PET-OMat-S+D3(BJ) (machine-learned potential) gives trigonal selenium in P3121 a volume of 25 Å^3/atom. Experimentally, it has a volume of 27.10 Å³/atom (diffraction).
PBE gives monoclinic HfZrNb2O8 in P2/m (-1.5% strain applied along the [010] axis) (remark: doubtful: the average over energy may be far from the value at the Fermi level itself, and can even change the other way) a density of states within about 0.4 eV of the Fermi energy of 0.633 states/eV per atom.